Computed values

| formula | space group | case | experiment | method | result |
|---|---|---|---|---|---|
| Heusler TiCo2Sn | Fm-3m | - | volume 13.96 Å³/atom (diffraction) | r2SCAN | volume 13.9 Å³ per atom |
| Hg2CuTi-type CoGeMn2 | - | - | - | MACE-MPA-0 (machine-learned potential) | formation energy -0.17 eV per atom |
| Al2FeLa3O9 | P4/mmm, tetragonal | - | - | MACE-MPA-0 (machine-learned potential) | volume 11.5 Å³ per atom |
| F3HgMn | Cmcm, orthorhombic | - | - | PBE+U | largest spin moment on one atom 4.300 μB |
| AlGa5P6 | Cm, monoclinic | +2% biaxial strain in the (001) plane | - | GW (G0W0 from PBE) | calculated band gap 1.98 eV |
| Pt | - | - | - | r²SCAN+rVV10 | density of states within about 0.2 eV of the Fermi level 1.730 states/eV per atom; mean Fermi velocity 4.412 10⁵ m/s |
| GaInO6Y2 | P-6m2, hexagonal | on the lattice of Sc2InGaO6 | - | PBE | electron effective mass 0.42 electron masses |
| AlGa2N6Sc3 | Cm, monoclinic | at 4 GPa | - | PBE | calculated smallest direct gap 2.125 eV |
| 1T-Se2Sn | - | +2.25% uniaxial strain along [11-20] | unstrained Se2Sn (P-3m1): volume 25.74 Å³/atom (diffraction) | LDA | volume 24.6 Å³ per atom |
| chalcopyrite AgGaS2 | I-42d | started as Cc | - | PET-OMAD-S (machine-learned potential) | energy relative to the I-42d structure 0.000 meV/atom |
| Cu2FeSe4Sn | I-42m, tetragonal | +1% biaxial strain in the (001) plane | - | PBEsol | strain normal to the (001) plane -1.367 % |
| Al3AsGa3P5 | P1, triclinic | at 1.5 GPa | - | GLLB-SC | electron effective mass 0.36 electron masses |
| AsFeS | P2_1/c, monoclinic | - | band gap 0.78 eV | rSCAN | calculated band gap 0.88 eV |
| CdS2Zn | P3m1, trigonal | - | - | PBEsol+D3 | volume 21.7 Å³ per atom |
| Hf2TaNbC4 | Imma | Imma order with 46% unlike pairs | - | PET-MAD-S 1.6 (machine-learned potential) | formation energy -0.95 eV per atom |
| GeHfO4 | Cmmm, orthorhombic | - | - | PBE0 | calculated band gap 3.90 eV |